We ran r2SCAN meta-GGA on In1 Sb1 Te2 (space group C2/m) and found that its unit-cell parameter a is 18.76 Å, its lattice parameter b is 4.281 Å, its lattice parameter c is 7.541 Å, its ρ is 5.401 g/cc, its ⟨dNN⟩ is 2.881 Å and its cell angle beta (conventional cell) is 92.88 deg.
When MoOBr2 (space group C2/m) (+2.4% biaxial strain in the (100) plane) is calculated with r2SCAN+rVV10, the unit-cell parameter a is 13.61 Å, the lattice parameter b is 3.857 Å, the lattice parameter c is 6.985 Å, the ρ is 5.121 g/cc, the ⟨dNN⟩ is 2.259 Å and the shortest center-to-vertex distance in the O coordination polyhedron is 1.929 Å.
We ran DFT (PBEsol) on UAu2 (space group Cmmm) (+2% biaxial strain in the (001) plane) and found that its unit-cell parameter a is 4.903 Å, its lattice parameter b is 8.475 Å, its lattice parameter c is 2.880 Å, its ρ is 17.54 g/cc, its ⟨dNN⟩ is 2.843 Å and its shortest center-to-vertex distance in the Au coordination polyhedron is 2.825 Å.
When ordered Cs1.5Rb0.5Se (space group P-4m2) is calculated with HSE06 hybrid DFT, the unit-cell parameter a is 5.916 Å, the lattice parameter c is 8.365 Å, the ρ is 3.642 g/cc and the ⟨dNN⟩ is 3.613 Å.
When Ba1 Ir1 O2 (space group Cmcm) (+2% biaxial strain in the (010) plane) is calculated with r2SCAN meta-GGA, the unit-cell parameter a is 5.800 Å, the lattice parameter b is 9.285 Å, the lattice parameter c is 5.258 Å, the ρ is 8.481 g/cc, the ⟨dNN⟩ is 2.206 Å and the shortest center-to-vertex distance in the O coordination polyhedron is 2.034 Å.
When C6H15N3O7 (space group P2_1) (at 2 GPa) is calculated with rVV10, the unit-cell parameter a is 7.246 Å, the lattice parameter b is 5.359 Å, the lattice parameter c is 12.57 Å, the ρ is 1.646 g/cc, the ⟨dNN⟩ is 1.130 Å and the shortest center-to-vertex distance in the O coordination polyhedron is 1.097 Å. Experiment gives C6H15N3O7 (P21) a = 7.851, b = 5.441, c = 12.806 Å (X-ray diffraction, on the paper's own axes).
When Al4 Ta2 Zr1 (space group I4/mmm) is calculated with r2SCAN meta-GGA, the unit-cell parameter a is 6.719 Å, the lattice parameter c is 5.400 Å, the ρ is 7.644 g/cc and the ⟨dNN⟩ is 2.683 Å.
When Ag2 In1 S4 Sc1 (space group P222_1) is calculated with HSE06 hybrid DFT, the unit-cell parameter a is 5.887 Å, the lattice parameter b is 11.42 Å, the lattice parameter c is 5.857 Å, the ρ is 4.250 g/cc and the ⟨dNN⟩ is 2.486 Å.
When Bi2S2Se (space group Pnnm) is calculated with DFT (PBEsol), the unit-cell parameter a is 5.536 Å, the lattice parameter b is 13.05 Å, the lattice parameter c is 4.069 Å, the ρ is 6.341 g/cc and the ⟨dNN⟩ is 2.812 Å.
We ran rVV10 on C20H28I2O4 (space group P2_1/c) (remark: doubtful) and found that its unit-cell parameter a is 7.232 Å and its lattice parameter c is 10.78 Å.
We ran r2SCAN meta-GGA on C5 S1 Ti6 (space group C2/m) and found that its unit-cell parameter a is 5.458 Å, its lattice parameter b is 9.434 Å, its lattice parameter c is 5.434 Å, its ρ is 4.782 g/cc, its ⟨dNN⟩ is 2.127 Å and its cell angle beta (conventional cell) is 109.7 deg.
When Nb2Ni (space group Fmmm) (Fmm2 order) is calculated with r2SCAN meta-GGA, the unit-cell parameter a is 3.558 Å, the lattice parameter b is 4.191 Å, the lattice parameter c is 12.38 Å, the ρ is 8.796 g/cc and the ⟨dNN⟩ is 2.609 Å.
We ran r2SCAN meta-GGA on Bi1 Ga1 La1 Sb1 (space group C222_1) and found that its unit-cell parameter a is 4.454 Å, its lattice parameter b is 23.37 Å, its lattice parameter c is 4.466 Å, its ρ is 7.707 g/cc and its ⟨dNN⟩ is 2.969 Å.
When ordered BaZnGe0.5Sn0.5 (space group P-6m2) (-1.5% uniaxial strain along [0001]) is calculated with r2SCAN meta-GGA, the unit-cell parameter a is 4.577 Å, the lattice parameter c is 9.758 Å, the ρ is 5.598 g/cc, the ⟨dNN⟩ is 2.941 Å, the shortest center-to-vertex distance in the Zn coordination polyhedron is 2.642 Å and the longest Zn bond length in the first coordination shell is 2.642 Å.
We ran r2SCAN meta-GGA on Ge1 Mg1 Zn1 (space group P6_3/mmc) and found that its unit-cell parameter a is 4.150 Å, its lattice parameter c is 7.481 Å, its ρ is 4.831 g/cc and its ⟨dNN⟩ is 2.611 Å.
We ran HSE06 hybrid DFT on B2 Ba1 Ga2 O7 (space group Cmcm) and found that its unit-cell parameter a is 11.79 Å, its lattice parameter b is 8.701 Å, its lattice parameter c is 5.841 Å, its ρ is 4.548 g/cc and its ⟨dNN⟩ is 1.636 Å. Experiment gives B2 Ba1 Ga2 O7 (Cmcm) a = 11.743, b = 8.708, c = 5.804 Å (X-ray powder diffraction, on the paper's own axes).
When As1 Ba1 F1 Hg1 (space group P4/nmm) (at 1.5 GPa) is calculated with r2SCAN meta-GGA, the unit-cell parameter a is 4.458 Å, the ρ is 7.884 g/cc, the ⟨dNN⟩ is 2.725 Å, the shortest center-to-vertex distance in the Ba coordination polyhedron is 2.645 Å, the longest Ba bond length in the first coordination shell is 2.645 Å and the relative change in volume ΔV/V0 is -2.863 %.
When O3 Ru1 Y1 (space group Pnma) is calculated with r2SCAN meta-GGA, the unit-cell parameter a is 5.856 Å, the lattice parameter b is 7.553 Å, the lattice parameter c is 5.180 Å, the ρ is 6.899 g/cc and the ⟨dNN⟩ is 2.082 Å. Experiment gives O3 Ru1 Y1 (Pnma) a = 5.825, b = 7.554, c = 5.209 Å (300 K, synchrotron X-ray powder refinement, on the paper's own axes).
When H6SeSBr2 (space group R3m) (+0.5% biaxial strain in the (0001) plane) is calculated with HSE06+D3, the unit-cell parameter a is 5.582 Å, the lattice parameter c is 18.29 Å, the ρ is 2.796 g/cc, the ⟨dNN⟩ is 1.608 Å, the shortest center-to-vertex distance in the Br coordination polyhedron is 2.225 Å and the longest Br bond length in the first coordination shell is 2.269 Å.
When Ba1 O9 Sr2 Ti3 (space group P-3m1) (+1.6% uniaxial strain along [11-20]) is calculated with r2SCAN meta-GGA, the unit-cell parameter a is 5.584 Å, the lattice parameter c is 6.801 Å, the ρ is 5.374 g/cc, the ⟨dNN⟩ is 2.130 Å, the shortest center-to-vertex distance in the Ba coordination polyhedron is 2.792 Å and the longest Ba bond length in the first coordination shell is 2.833 Å.
We ran r2SCAN meta-GGA on Mo5 Ti3 (space group Cmmm) and found that its unit-cell parameter a is 6.309 Å, its lattice parameter b is 8.870 Å, its lattice parameter c is 4.481 Å, its ρ is 8.256 g/cc, its ⟨dNN⟩ is 2.720 Å and its shortest Mo–X distance (X any atom) is 2.718 Å.
We ran r2SCAN meta-GGA on C2 Mo2 N3 Si3 (space group R3m) (at 16 GPa) and found that its unit-cell parameter a is 2.754 Å, its lattice parameter c is 38.40 Å, its ρ is 6.758 g/cc and its ⟨dNN⟩ is 1.960 Å.
When Co7 Ir2 Ni1 (space group P3m1) (at 20 GPa) is calculated with DFT (PBEsol), the unit-cell parameter a is 2.511 Å, the lattice parameter c is 19.48 Å, the ρ is 13.36 g/cc, the ⟨dNN⟩ is 2.389 Å, the shortest center-to-vertex distance in the Ir coordination polyhedron is 2.511 Å and the longest Ir bond length in the first coordination shell is 2.529 Å.
When Ta2B (space group I4/mcm) (+3% biaxial strain in the (001) plane) is calculated with r2SCAN meta-GGA, the unit-cell parameter a is 5.964 Å, the lattice parameter c is 4.780 Å, the ρ is 14.56 g/cc, the ⟨dNN⟩ is 2.479 Å, the shortest center-to-vertex distance in the B coordination polyhedron is 2.390 Å and the longest B bond length in the first coordination shell is 2.524 Å. In the lab, unstrained Ta2B (C16, I4/mcm) shows a = 5.79, c = 4.87 Å. In the lab, unstrained Ta2B (C16, tetragonal, I4/mcm) shows a density of 15.18 g/cm³ (calculated from the unit cell).
When Pt2 Se6 Sn1 (space group C2/m) (+0.5% uniaxial strain along [010]) is calculated with r2SCAN+D3(BJ), the unit-cell parameter a is 11.78 Å, the lattice parameter b is 3.765 Å, the lattice parameter c is 10.34 Å, the ρ is 7.749 g/cc, the ⟨dNN⟩ is 2.529 Å and the shortest center-to-vertex distance in the Pt coordination polyhedron is 2.501 Å.
We ran r2SCAN meta-GGA on Hf2 Mg1 Ni9 (space group P4/mmm) and found that its unit-cell parameter a is 3.668 Å, its lattice parameter c is 10.92 Å, its ρ is 10.28 g/cc, its ⟨dNN⟩ is 2.568 Å, its shortest center-to-vertex distance in the Ni coordination polyhedron is 2.545 Å and its longest Ni bond length in the first coordination shell is 2.624 Å.
When Cd1 O7 S2 (space group P-1) is calculated with DFT (PBEsol), the unit-cell parameter a is 5.186 Å, the lattice parameter b is 7.138 Å, the lattice parameter c is 8.836 Å, the ρ is 3.056 g/cc and the ⟨dNN⟩ is 1.551 Å.
We ran DFT (PBEsol) on Ag1 Co1 Cu1 Ni1 (space group Pmm2) (-0.5% uniaxial strain along [001]) and found that its unit-cell parameter a is 2.577 Å, its lattice parameter b is 4.293 Å, its lattice parameter c is 4.437 Å, its ρ is 9.777 g/cc, its ⟨dNN⟩ is 2.509 Å and its shortest center-to-vertex distance in the Cu coordination polyhedron is 2.562 Å.
When Cs3RbIr2Cl2Br10 (space group Pmm2) is calculated with r2SCAN meta-GGA, the unit-cell parameter a is 7.513 Å, the lattice parameter b is 7.538 Å, the lattice parameter c is 10.56 Å, the ρ is 4.827 g/cc, the ⟨dNN⟩ is 2.736 Å and the shortest center-to-vertex distance in the Cs coordination polyhedron is 3.731 Å.
When Mn2 Ta4 V1 W1 (space group P4/mmm) (+1% biaxial strain in the (001) plane) is calculated with r2SCAN meta-GGA, the unit-cell parameter a is 3.142 Å, the lattice parameter c is 12.52 Å, the ρ is 14.35 g/cc, the ⟨dNN⟩ is 2.701 Å, the shortest center-to-vertex distance in the Mn coordination polyhedron is 2.683 Å and the longest Mn bond length in the first coordination shell is 2.684 Å.
We ran r2SCAN meta-GGA on Ba3 Ga4 Ge2 (space group C2/m) (+1.5% biaxial strain in the (001) plane) and found that its unit-cell parameter a is 12.91 Å, its lattice parameter b is 4.437 Å, its lattice parameter c is 9.042 Å, its ρ is 5.366 g/cc, its ⟨dNN⟩ is 2.861 Å and its longest Ba bond length in the first coordination shell is 3.713 Å.
When Fe1 Mn5 Ni8 Pt2 (space group P-1) (-1% biaxial strain in the (001) plane) is calculated with DFT (PBEsol), the unit-cell parameter a is 4.331 Å, the lattice parameter b is 6.674 Å, the lattice parameter c is 6.809 Å, the ρ is 10.67 g/cc, the ⟨dNN⟩ is 2.468 Å and the shortest center-to-vertex distance in the Ni coordination polyhedron is 2.451 Å.